Calculated properties

- LaBa2TaO6 (space group C2/m): MACE-MPA-0 (machine-learned potential) mean atomic volume 16.6 Å³ per atom
- 1T-Se2Ta (space group P-3m1, #164): PBE+D3(BJ) mean atomic volume 21.0 Å³ per atom [experiment: Se2Ta (P63/mmc): volume = 21.67 Å³/atom (diffraction)]
- cadmium zinc sulfide (CdZnS2) (space group R3m, #160), under biaxial strain of -1% in the (10-10) plane: Stillinger-Weber (force field) mean atomic volume 21.9 Å³ per atom
- cadmium zinc oxide (CdZnO2) (space group P-4m2, #115), uniaxial strain ε = +1.5% along [100]: DFT (PBE) mean atomic volume 14.5 Å³ per atom
- barium europium nickel phosphide (BaEuNi4P4) (space group C2/m, #12): DFT (PBEsol) mean atomic volume 16.5 Å³ per atom
- Ni8GeSi7 (space group Pm), +1.5% uniaxial strain along [100]: SevenNet-0 (machine-learned potential) mean atomic volume 12.4 Å³ per atom
- zinc telluride (ZnTe): PET-OMat-S (machine-learned potential) mean atomic volume 29.5 Å³ per atom [experiment: volume = 28.22 Å³/atom (diffraction)]
- praseodymium copper oxide (Pr2CuO4) (space group I4/mmm, #139): PET-OMat-S (machine-learned potential) mean atomic volume 14.2 Å³ per atom [experiment: volume = 13.69 Å³/atom (diffraction)]
- gold bismuth telluride (AuBiTe2) (space group P3m1, #156): DFT (PBEsol) mean atomic volume 35.4 Å³ per atom
- Li2TaVO6 (space group R3): DFT (PBE) mean atomic volume 10.8 Å³ per atom
- GeO4Si (space group C2, #5), under biaxial strain of +3% in the (001) plane: SevenNet-l3i5 (machine-learned potential) mean atomic volume 17.2 Å³ per atom
- In3SSeTe (space group Cm, #8), P = 4.5 GPa: SevenNet-0+D3(BJ) (machine-learned potential) mean atomic volume 27.0 Å³ per atom
- O2Sb (space group P4_2/mnm, #136): DFT (PBE) mean atomic volume 14.5 Å³ per atom [experiment: O2Sb (Pna21): volume = 12.90 Å³/atom (diffraction)]
- C6GeSi5 (space group P3m1, #156), uniaxial strain ε = +3% along [11-20]: DFT (PBEsol) mean atomic volume 10.8 Å³ per atom
- platinum nickel silicide (PtNiSi2) (space group P2_1/m, #11), Pm configuration, 50% heteroatomic pairs: PET-OMat-S (machine-learned potential) mean atomic volume 13.8 Å³ per atom
- AsB3NP (space group P3m1, #156): DFT (PBEsol) mean atomic volume 10.4 Å³ per atom
- Pb2SSe (space group R-3m, #166): DFT (PBE) mean atomic volume 28.5 Å³ per atom
- cerium tin oxide (Ce2SnO6) (space group P-3m1, #164): PET-OMat-S (machine-learned potential) mean atomic volume 12.9 Å³ per atom
- WO3 (space group Pm-3m), -2% uniaxial strain along [110]: DFT (PBE) mean atomic volume 13.9 Å³ per atom [experiment: unstrained WO3 (P21/c): volume = 13.24 Å³/atom (diffraction)]
- Br2ClCsPb (space group P4/mmm, #123), uniaxial strain ε = -1.5% along [100]: PET-OMAD-S (machine-learned potential) mean atomic volume 38.4 Å³ per atom
- Hg3S5SeZn3 (space group P3m1, #156), under biaxial strain of +2% in the (0001) plane: WC mean atomic volume 23.8 Å³ per atom
- WMoTe4 (space group Cm), -1.6% uniaxial strain along [010]: rev-vdW-DF2 mean atomic volume 25.4 Å³ per atom
- SrAl2ZrO6 (space group R32), at 6 GPa: DFT (PBE) mean atomic volume 10.1 Å³ per atom
- W3MoSe8 (space group P-6m2): r2SCAN+rVV10 mean atomic volume 20.7 Å³ per atom